HgTe, film with its surfaces parallel to the (110) planes, ~7 Å thick, outermost Te replaced by S by PBEsol+D3(BJ) → E_vac − E_CBM 5.27 eV
(100) TaNiAl2 surface in I-4m2, 5.7 Å thick by GGA-PBE → DOS near EF (about ±0.2 eV) 0.736 states/eV per atom
MgCdSn2O6 in Cm by LAK (remark: doubtful: it includes the strain energy of another functional's geometry) → mixing enthalpy with respect to C2/m CdSnO3 and C2/m MgSnO3 16.85 meV per atom
RuIr in P4/mmm, (110) surface, 9.6 Å film by DFT-LDA → WF 5.33 eV
(10-10) Zr3CN2 surface in P-3m1, 11.3 Å thick by DFT-LDA → DOS near EF (about ±0.2 eV) 0.336 states/eV per atom
TaNbV2O10 in Pm by GGA-PBE → effective mass of electrons 1.34 m₀
CuInTe2 in P-4m2, isolated sheet, 5L by r2SCAN+D3(BJ) → E_vac − E_CBM 4.13 eV
CuInS2 in Ama2 by GGA-PBEsol → ρ 4.846 g/cc, average nearest-neighbor distance 2.323 Å, a 7.759 Å, lattice parameter b 7.765 Å, unit cell dimension c 11.03 Å, mean bond length at the Cu site for 4-fold coordination 2.292 Å [experiment: CuInS2 (chalcopyrite, I-42d): density = 4.71 g/cm³]
(100) beta-Ga2O3 surface in C2/m, 18.2 Å thick by PBE0@PBE → ionization potential (IP) 8.79 eV
Ge7Si3 in Cm, As_Si defect (site 1 of 3), sublattice concentration 1/9 by r2SCAN meta-GGA → theoretical maximum gap around the Fermi energy 0.485 eV, theoretical gap between the highest occupied and lowest unoccupied levels 0.000 eV
YSc2InN4 in I4/mmm, neutral N vacancy (next to 1 In, 4 Sc and 1 Y), 32-atom cell by WC → theoretical maximum gap around the Fermi energy 0.205 eV, theoretical gap between the highest occupied and lowest unoccupied levels 0.000 eV
ZrTa2Au in Ama2 by RPBE (remark: doubtful: it includes the strain energy of another functional's geometry) → mixing enthalpy with respect to Pm-3n Zr3Au and Pm-3n Ta3Au 0.266 meV per atom
TaNbAsP in Imm2 by GGA-PBE → mean atomic volume 16.8 A^3/atom
Sn2Ge3Si3 in Pm, neutral Si_i defect, simulation box of 32 atoms by r2SCAN meta-GGA → DOS near EF (about ±0.4 eV) 0.084 states/eV per atom
(010) TiWAl4 surface in Amm2, 9.6 Å thick by r2SCAN+SOC → theoretical E_gap 0.00 eV
K4Ag2SbAs in Amm2 by GGA-PBE → effective mass of electrons 0.28 m₀
rhombohedral LaAlO3 in R-3c by GGA-PBE → mean atomic volume 11.2 A^3/atom [experiment: volume = 10.85 Å³/atom (diffraction)]
wurtzite MgSe in P63mc, (11-20) surface, 8.4 Å film by HSE06@PBE → theoretical E_gap 3.79 eV [experiment: bulk MgSe (zinc blende, F-43m): band gap = 4.05 eV (300 K)]
Ti2CN in R-3m, neutral N vacancy, 28-atom cell, from the pure elements by SevenNet-0 (machine-learned potential) → defect formation energy 2.60 eV
LaWB4 in Cmmm by revTPSS → DOS near EF (about ±0.4 eV) 0.130 states/eV per atom
InGaSe2 in R3m, isolated sheet, number of layers: 1 by DFT-LDA → energy of cleavage 0.17 J/m2
FeCoB2 in I-4m2 by r2SCAN meta-GGA → DOS near EF (about ±0.4 eV) 0.401 states/eV per atom, near-EF spin polarization -31.21 %, largest local spin magnetic moment μ_spin 1.852 μ_B
ZrTi3O8 in Pm, neutral V_O defect (site 2 of 8), 24-atom cell, chemical potentials of the pure elements by MACE-MPA-0 (machine-learned potential) (remark: doubtful) → defect formation energy 5.93 eV
zinc-blende ZnS in F-43m by r2SCAN meta-GGA → mean atomic volume 19.6 A^3/atom [experiment: volume = 19.09 Å³/atom (diffraction)]
TiNbB2 in Amm2, (010) surface, 8.2 Å film by r2SCAN+rVV10+SOC → DOS near EF (about ±0.2 eV) 0.656 states/eV per atom
Li2HCl in R-3m by PET-MAD-S 1.6 (machine-learned potential) → bulk modulus 31 GPa
(100) NaAlGe surface in P4/nmm, 6.3 Å thick by GGA-PBE → average nearest-neighbor distance 2.764 Å, slab thickness d between the centres of the outermost atoms 4.581 Å, shortest interatomic distance 2.517 Å
GeTe, film with its surfaces parallel to the (11-20) planes, ~8 Å thick, outermost Ge replaced by Pb by r2SCAN+rVV10 → E_vac − E_CBM 3.61 eV
C15 HfW2 in Fd-3m, Zr_Hf defect, sublattice concentration 1/8 by PET-OMat-S (machine-learned potential) → ΔE_sub 0.04 eV
NiCu2Al in F-43m by GGA-PBEsol → E_f -0.28 eV per atom
CuIn4 in Ccce by GGA-PBEsol → E_f 0.00 eV per atom
rock-salt TiN in Fm-3m, Nb substituting for Ti, 1 in 16 by GGA-PBE → a 4.261 Å, doped-site bond distance d_avg, averaged over the 6 nearest neighbours 2.171 Å, relative change in mean atomic volume 0.869 %